DFT results

At the HSE06@PBE level, the (11-20) Cd2HgS2Se surface (P3m1) (4.3 Å slab) shows an ionization potential of 6.39 eV. At the r²SCAN level, a C-for-N substitution (next to 4 Ga) in InGa4N5 (I-4) (substitution level 1/15) (remark: doubtful: the moment doesn't fit the electron count, so bands are partly filled on this k-mesh) shows a net spin moment of the cell of 0.777 μB and a largest spin moment on one atom of 0.169 μB. According to GGA-PBE, the (10-10) AuCuSn2 surface (P-3m1) (7.3 Å slab) (remark: doubtful) has a density of states within about 0.2 eV of the Fermi level of 0.544 states/eV per atom. At the GGA-PBEsol level, GaAl2As3 (P3m1) shows a formation energy of -0.39 eV per atom. According to PBE+D3(BJ), a neutral Si vacancy in willemite-II trisilicon tetranitride (28-atom simulation cell) has a net spin moment of the cell of 4 μB and a largest spin moment on one atom of 0.233 μB. At the LDA level, the (0 1 0) K2PtS2 surface (Immm) (13.7 Å slab) shows an ionization potential of 4.23 eV. According to GGA-PBE, CdMgHg2STe3 (Pm) has a bulk modulus of 37 GPa. According to GGA-PBE, the (0 0 1) zirconium diarsenide surface (Pnma) (4.6 Å slab) has a mean distance to the nearest neighbour of 2.637 Å, a distance between the film's outermost nuclei of 3.482 Å and a shortest distance between two atoms of 2.631 Å. At the PET-MAD-S 1.6 (machine-learned potential) level, Ga2PAs (P3m1) shows a formation energy of -0.46 eV per atom. According to MEAM (force field), the (10-10) w-aluminium nitride surface (13.5 Å slab) has a surface energy of 1.61 J/m². According to LDA, the (1 1 0) stannous sulfide surface (Pnma) (5.6 Å slab) has a calculated smallest direct gap of 1.051 eV. When bulk SnS (orthorhombic, Pnma) is measured, the smallest direct gap is 1.3 eV (approximate). At the WC level, a (100) film of Zr2Zn (around 8 angstroms thick, outermost zinc swapped out for cadmium) shows a calculated band gap of 0.00 eV. According to revPBE, 3C-carborundum has a volume of 10.7 Å³ per atom. When it is measured, the volume is 10.35 Å³/atom (diffraction). At the MACE-MPA-0 (machine-learned potential) level, MgZn3O4 (P3m1) shows a volume of 12.3 Å³ per atom. At the HSE03 level, cubic gallium monoarsenide shows a calculated band gap of 0.86 eV. As measured, it has a band gap of 1.4 eV (zincblende). According to HSE03, the (1 0 0) In2GaAs3 surface (I-4m2) (6.3 Å slab) has a calculated band gap of 0.64 eV.